When SrZrCo4Ge4 (C2/m) is calculated with SevenNet-l3i5 (machine-learned potential) (remark: without LO-TO splitting), the highest zone-center phonon is 290 cm⁻¹.

When WMoS4 (P-6m2) (biaxial ε∥ = -3%, (0001) plane) is calculated with PBE+D3(BJ), the energy relative to the unstrained cell is 31.08 meV/atom and the mean in-plane stress, positive in tension is -9.833 GPa.

We ran r²SCAN on NbZr2O6 (P-3m1) (biaxial ε∥ = +2.4%, (0001) plane) and found that its energy relative to the unstrained cell is 10.56 meV/atom and its mean in-plane stress, positive in tension is 6.499 GPa.

When HgZnSe2 (P3m1) (+1.2% uniaxial strain along [1-100]) is calculated with GGA-PBEsol, the mean transverse strain is -0.423 %.

We ran GGA-PBE on TiAlSb2 (P-4m2) and found that its density is 4.246 g/cm³, its mean distance to the nearest neighbour is 2.719 Å, its lattice constant a is 4.388 Å, its lattice constant c is 6.467 Å and its mean distance from the Sb site to its 4 nearest neighbours is 2.725 Å.

We ran GGA-PBE on W3GeSi5 (Fmm2) (under uniaxial strain of -2% in the [001] direction) and found that its volume is 13.8 Å³ per atom.

When a sheet of HfZrS4 (biaxial in-plane strain ε = -1.5%) is calculated with GGA-PBE, the electron affinity is 5.29 eV.

We ran GGA-PBEsol on RuNiCu4Al6 (P2/m) and found that its mean distance from the Ni site to its 12 nearest neighbours is 2.586 Å.

We ran GGA-PBEsol on a sheet of PtSe2 (+2.4% uniaxial strain in its plane, at right angles to a shortest lattice vector) (remark: doubtful) and found that its hole mass (harmonic mean over directions) is 0.658 m_e.

When unstrained ZrN (Fm-3m) is measured, the volume is 11.99 Å³/atom (diffraction). We ran GGA-PBE on ZrN (P63/mmc) (biaxial ε∥ = -3%, (0001) plane) and found that its volume is 11.6 Å³ per atom.

When HgGe4S5 (I4/mmm) is calculated with PET-OMat-S (machine-learned potential), the volume is 21.3 Å³ per atom.

When SrInGe (Pnma) (under uniaxial strain of +3% in the [100] direction) is calculated with r²SCAN, the density of states within about 0.4 eV of the Fermi level is 0.309 states/eV per atom.